Calculations on C₅H₅BO₄ [#14] with rVV10 yield a hole mass (harmonic mean over directions) of 2.326 m_e.

With PBEsol, we obtain for CaFeOSe [#4] (remark: doubtful) a hole mass (harmonic mean over directions) of 3.568 m_e.

Calculations on Ta3Nb4Co6 [R-3m] (+1.5% biaxial strain in the (0001) plane) with MACE-MPA-0 (machine-learned potential) yield an energy relative to the unstrained cell of 7.626 meV/atom and a mean in-plane stress, positive in tension of 5.565 GPa.

With OFR2, we obtain for intermetallic TaRhPtZn [#119] a density of states within about 0.2 eV of the Fermi level of 0.347 states/eV per atom and a mean Fermi velocity of 3.265 10⁵ m/s.

With r2SCAN+D3(BJ), we obtain for SbS₂ [#205] an energy of formation of -0.07 eV per atom.

With HSE06, we obtain for calcium iridium oxide (Ca₂IrO₄) [#64] (P = 8 GPa) a computed band gap of 0.00 eV.

Calculations on Mg₃PbSe₂Te₂ [#42] with v2-sregTM yield a computed band gap of 1.50 eV.

With PET-OMAD-S (machine-learned potential), we obtain for Sc4Ir2Tl [R-3m] (remark: without LO-TO splitting) a top optical phonon of 274 cm⁻¹.

With PBEsol, we obtain for intermetallic GdIn₂ [#191] an energy of formation of -0.50 eV per atom.

Calculations on zirconium aluminum selenide (Zr₃AlSe) [#63] with PET-OMAD-S (machine-learned potential) yield a volume of 20.9 Å³ per atom.

Calculations on W₃Ti₂Si₂C₇ [#160] (P = 1.5 GPa) with r2SCAN yield a computed band gap of 0.00 eV.

In the lab, MnCo2Al (alloy, Pm-3m) shows a formation enthalpy of -110.4 kJ/mol (298 K, high-temperature direct synthesis calorimetry). With PET-OMat-S (machine-learned potential), we obtain for intermetallic MnCo₂Al [#221] an energy of formation of -0.34 eV per atom.